First-principles data

## Rb6O2Se (P31m, No. 157), at 300 K
r²SCAN+rVV10 results
median phonon mean free path for heat conduction: 15 nm
median group velocity of heat-carrying phonons: 1.4 km/s
median heat-carrier lifetime: 8.4 ps

## Dy3CuSnSe7 (P63), at 300 K
r2SCAN meta-GGA results
frequency at 50% cumulative lattice thermal conductivity: 28 1/cm
frequency at 90% cumulative lattice thermal conductivity: 90 1/cm

## Sc2SiO4(CO3) (P-1, No. 2)
r2SCAN meta-GGA results
static dielectric constant: 12.9

## Sn2OF5 (C2/m, No. 12), valence-band holes
r²SCAN+SOC results
S (900 K, doping 1e+18 cm⁻³): 784 μV/K
S (900 K, doping 1e+19 cm⁻³): 586 μV/K
S (900 K, doping 1e+20 cm⁻³): 387 μV/K
S (900 K, doping 1e+21 cm⁻³): 184 μV/K

## AgCdGaTe3 (Cm), electrons
HSE06+SOC results
largest ratio of power factor to scattering time at 300 K: 5.8 ×10¹⁰ W/(m K² s)
largest ratio of power factor to scattering time at 600 K: 19 ×10¹⁰ W/(m K² s)
largest ratio of power factor to scattering time at 900 K: 32 ×10¹⁰ W/(m K² s)

## LiMnBO3 (P-6)
r²SCAN+U results
1D u_rms(Li) at 298 K: 0.106 angstrom
1D u_rms(Mn) at 298 K: 0.090 angstrom
1D u_rms(B) at 298 K: 0.079 angstrom
1D u_rms(O) at 298 K: 0.094 angstrom

## ZnAl4O7 (C2/c), electrons
r²SCAN+SOC results
S (600 K, doping 1e+18 cm⁻³): -470 μV/K
S (600 K, doping 1e+19 cm⁻³): -276 μV/K
S (600 K, doping 1e+20 cm⁻³): -108 μV/K

## zinc vanadium oxide Zn2V3O8 (P1, No. 1)
r²SCAN+U and HSE06 results
remark: signs depend on the cell's orientation
d21 coefficient: 0.0 pC/N
d22 coefficient: 0.1 pC/N
d23 coefficient: -0.2 pC/N
d24 coefficient: -0.2 pC/N
d25 coefficient: -1.2 pC/N
d26 coefficient: -0.3 pC/N

## sodium calcium aluminum fluoride NaCaAlF6 (P321, No. 150), valence-band holes
r²SCAN+SOC results
remark: The holes are so heavy that they may hop rather than move in bands, which the calculation assumes
S (300 K, doping 1e+18 cm⁻³): 830 μV/K
S (300 K, doping 1e+19 cm⁻³): 632 μV/K
S (300 K, doping 1e+20 cm⁻³): 434 μV/K
S (300 K, doping 1e+21 cm⁻³): 233 μV/K

## Ag5PS4Cl2 (Amm2, No. 38)
r2SCAN meta-GGA results
highest polar LO phonon frequency: 525 1/cm

## molybdenum bromide MoBr3 (P63/mcm, No. 193), at 300 K
r²SCAN+U+rVV10 results
median group velocity of heat-carrying phonons along the direction of highest thermal conductivity: 2.6 km/s
κ-weighted median phonon lifetime for transport along the most conductive direction: 6.5 ps

## SrCa2Bi2 (P-3m1)
r²SCAN+rVV10 results
high-frequency edge of the phonon DOS: 211 1/cm
highest zone-centre LO frequency: 188 1/cm
mean phonon frequency: 109 1/cm
Debye temperature from the first moment of the phonon density of states: 210 K
max. phononic bandgap width: 13 1/cm
vibrational energy at 0 K: 20.3 meV atom⁻¹

## magnesium sulfide MgS (R3m, No. 160), valence-band holes
HSE06+SOC results
S (600 K, doping 1e+18 cm⁻³): 756 μV/K
S (600 K, doping 1e+19 cm⁻³): 559 μV/K
S (600 K, doping 1e+20 cm⁻³): 364 μV/K
S (600 K, doping 1e+21 cm⁻³): 191 μV/K

## bismuth tin selenide Bi2Sn2Se5 (P-3m1, No. 164)
r²SCAN+SOC results
remark: The undoped crystal's own electrons and holes change the coefficient by 10 μV/K or more up to 10¹⁹ per cm³ at 300 K, up to 10²⁰ at 600 K and up to 10²⁰ at 900 K, and the second set's often at heavier doping and lower temperature too. Those values hang on the gap, and on giving electrons and holes the same relaxation time. r2SCAN usually makes a gap too narrow. HSE06 gives these bands a gap of 0.14 eV
thermopower of the undoped material at 300 K assuming DOS-proportional scattering: -53 μV/K
thermopower of the undoped material at 600 K assuming DOS-proportional scattering: -33 μV/K
thermopower of the undoped material at 900 K assuming DOS-proportional scattering: -55 μV/K

## thortveitite-type Sc2Si2O7
r2SCAN meta-GGA results
mass-specific isochoric heat capacity at 298 K: 0.703 J/g·K

## La2TeS2 (P-3m1, No. 164), valence-band holes
HSE06+SOC results
maximum power factor per unit relaxation time (PF/τ) for Seebeck magnitudes ≥ 100 μV/K at 300 K: 7.2 ×10¹⁰ W/(m K² s)

## BaZn(SO4)2 (P-3, No. 147)
r2SCAN meta-GGA results
rms displacement of Ba along c at 298 K: 0.093 angstrom
√⟨u_⊥c²⟩ of Ba at 298 K: 0.096 angstrom
rms displacement of Zn along c at 298 K: 0.085 angstrom
√⟨u_⊥c²⟩ of Zn at 298 K: 0.094 angstrom
rms displacement of S along c at 298 K: 0.089 angstrom
√⟨u_⊥c²⟩ of S at 298 K: 0.077 angstrom

## 2H-AgGaO2
r2SCAN meta-GGA results
rms displacement of Ag along c at 298 K: 0.068 angstrom
√⟨u_⊥c²⟩ of Ag at 298 K: 0.096 angstrom
rms displacement of Ga along c at 298 K: 0.075 angstrom
√⟨u_⊥c²⟩ of Ga at 298 K: 0.062 angstrom
rms displacement of O along c at 298 K: 0.071 angstrom
√⟨u_⊥c²⟩ of O at 298 K: 0.073 angstrom

## lead titanium oxide PbTiO3 (R-3, No. 148)
r²SCAN+rVV10 results
atomic volume: 15.2 Å³ per atom
experiment: PbTiO3 (P4mm): volume = 12.63 Å³/atom (diffraction)

## zirconium cobalt silicide ZrCoSi (Pnma, No. 62)
r2SCAN meta-GGA results
mean onsite force constant of the zirconium atoms: 177 N/m
mean onsite force constant of the cobalt atoms: 147 N/m
mean onsite force constant of the silicon atoms: 195 N/m

## silver chromium selenide AgCr2Se4 (Fd-3m, No. 227), at 600 K
r2SCAN meta-GGA results
frequency at 50% cumulative lattice thermal conductivity: 33 1/cm
frequency at 90% cumulative lattice thermal conductivity: 104 1/cm

## CaFe2(P2O7)2 (P-1)
HSE06 hybrid DFT results
high-frequency dielectric constant ε∞: 3.04
refr. index: 1.74
birefringence Δn: 0.076
reflectance in the transparent region below the gap: 0.074
electronic polarizability volume: 24.4 Å³ per formula unit

## Tb3Au3Sb4 (I-43d)
r2SCAN meta-GGA results
largest squared electromechanical coupling factor for thickness-shear vibration: 5.9 %
highest e31,f under substrate clamping: 0.98 C/m²
maximum piezoelectric energy-harvesting figure of merit (FOM): 3.4 GPa

## sodium cadmium bromide Na2Cd3Br8 (C2/m, No. 12)
r²SCAN+rVV10 results
mean onsite force constant of the sodium atoms: 32 N/m
mean onsite force constant of the cadmium atoms: 75 N/m
mean onsite force constant of the bromine atoms: 55 N/m